Simulation summary

r2SCAN+SOC run on Ba2SrSc (space group No. 99) finished: volume = 49.7 Å3/atom
WC run on BTaO4 (space group No. 216) (remark: doubtful) finished: orientationally averaged effective hole mass (harmonic average) = 1.841 m0
MGGAC run on Ag3AsO4 (space group P-43n) (remark: doubtful: the gap is so narrow that the bands may be crossed or inverted) finished: theoretical E_g (direct) = 0.270 eV; vs measured: band gap = 1.55 eV (powder, diffuse reflectance)
r²SCAN run on Ga5P3Sb2 (space group No. 160), (11-20) biaxial strain, ε = +1% finished: theoretical band-gap energy = 0.00 eV
r²SCAN run on In4PN2Sb (space group No. 115) (remark: without LO-TO splitting) finished: top zone-centre optical mode = 452 1/cm
HSE run on Ba3PtAu2As3 (space group No. 155) finished: E_form = -1.07 eV atom⁻¹
GLLB-SC run on MgSnPAs (space group No. 24) finished: orientationally averaged effective hole mass (harmonic average) = 0.339 m0
GGA-PBEsol run on TiNbCoSi2 (space group No. 119), P = 2.5 GPa finished: softest optical mode frequency at q = 0 (negative if unstable) = 59.04 1/cm
GAM run on Li3TaO4 (space group No. 121), in the unit cell of Li3VO4 (remark: without LO-TO splitting) finished: top zone-centre optical mode = 826 1/cm
HSE03 run on HfZr2Ti6CN2 (space group Cm) finished: volume = 15.2 Å3/atom
M06-SX run on RbK3Zn2As2H2 (space group No. 6), -3.6% uniaxial deformation along [001] finished: theoretical band-gap energy = 2.34 eV
r²SCAN run on K2TlTaSe4 (space group No. 121), (001) biaxial strain, ε = -1.2% finished: softest optical mode frequency at q = 0 (negative if unstable) = 38.71 1/cm, average high-frequency dielectric constant = 5.021, long-wavelength index of refraction (isotropic average) = 2.241, birefringence (n_e − n_o) = 0.349